DFT results

Formula  Space group  System  Method  Remark  Average volume per atom [Å3/atom]  lab value
Al$_2$InScO$_6$  R3  -  MACE-MPA-0 (machine-learned potential)  -  10.3  -
Ga4TeSe2S  P3m1  +1.5% biaxial strain in the (0001) plane  PBE+D3(BJ)  -  25.5  -
RuCo$_2$Si$_6$  P-3m1  -  DFT (LDA)  -  13.0  -
GaInSc$_2$S$_6$  Cm  -2% biaxial strain in the (001) plane  PET-OMat-S (machine-learned potential)  -  21.9  -
TiHfSn$_2$O$_6$  I4mm  at 4 GPa  PET-OMat-S (machine-learned potential)  -  13.2  -
In3Au5O4  C2/m  -  DFT-PBEsol  -  19.0  -
Ir$_3$Gd  R-3m  -  DFT-PBEsol  -  17.4  -
Li$_3$NaH$_4$  Pmmm  +0.75% biaxial strain in the (100) plane  DFT-PBE  -  9.8  -
4H-SiC  P6$_3$mc  +1% biaxial strain in the (10-10) plane  DFT-PBEsol  -  10.5  unstrained SiC (R3m): volume = 10.35 Å³/atom (diffraction)
ZrHfSi$_4$  Pmma  -  PET-OMAD-S (machine-learned potential)  -  16.1  -
β-GaSe  P63/mmc  -  PBE+D3(BJ)  -  24.5  volume = 24.24 Å³/atom (diffraction)
Zn$_5$S$_2$Se$_2$Te  R3m  +1.6% biaxial strain in the (10-10) plane  DFT-PBE  -  23.8  -
Co6TiSiGe5  P6mm  -  MACE-MPA-0 (machine-learned potential)  -  12.9  -
InGa6As7  R3m  at 4 GPa  MACE-MPA-0 (machine-learned potential)  -  23.1  -
NiCoIrSi$_6$  I4mm  -1.5% biaxial strain in the (001) plane  DFT-PBE  -  13.8  -
AlGaO$_3$  Cm  -0.8% uniaxial strain along [001]  PET-OMat-S+D3(BJ) (machine-learned potential)  -  10.1  -
Al$_2$GaSb$_3$  P3m1  at 1 GPa  DFT-PBEsol  -  28.6  -
Ga$_4$InSb$_5$  Cm  -  DFT-r2SCAN  -  30.1  -
Hf$_2$BaSrO$_6$  P4/mmm  -  DFT-r2SCAN  -  14.3  -
ScBN$_2$  Pmmn  -  DFT-PBE  -  9.8  -
CrPdO$_2$  C2/m  -2.25% biaxial strain in the (010) plane  DFT-PBE  -  11.1  -
AlPS$_4$  P-42c  +3% biaxial strain in the (001) plane  DFT (LDA)  -  22.8  unstrained AlPS4 (P222): volume = 23.99 Å³/atom (diffraction)
Pd  -  -  DFT-PBEsol  -  14.6  volume = 14.71 Å³/atom (diffraction)
ZnO  P6$_3$mc  -  MACE-MPA-0+D3(BJ) (machine-learned potential)  -  12.2  -
Ga$_2$PAs  P3m1  -  DFT-PBEsol  -  21.3  -
Cs2Ga2Br3F3  R3m  -  PET-MAD-S 1.6 (machine-learned potential)  -  27.9  -
AlNbO4  Pnc2  -1.5% biaxial strain in the (100) plane  MACE-MPA-0 (machine-learned potential)  -  10.3  -
AlCuAuPt  Pmmm  at 9 GPa  EAM (force field)  doubtful: it relaxed to a cell whose proportions differ from the given one's by over 8%  14.0  -
Sn$_2$Ag$_3$Ni$_3$  Pm  -  DFT-PBEsol  -  15.4  -
Ti  Fm-3m  -  DFT-r2SCAN  -  17.3  Ti (P63/mmc): volume = 17.66 Å³/atom (diffraction)
Al$_2$NP  R3m  +2% biaxial strain in the (0001) plane  PET-OMat-S+D3(BJ) (machine-learned potential)  -  15.2  -
NbHfN$_2$  P-6m2  +2% uniaxial strain along [11-20]  DFT-r2SCAN  -  11.2  -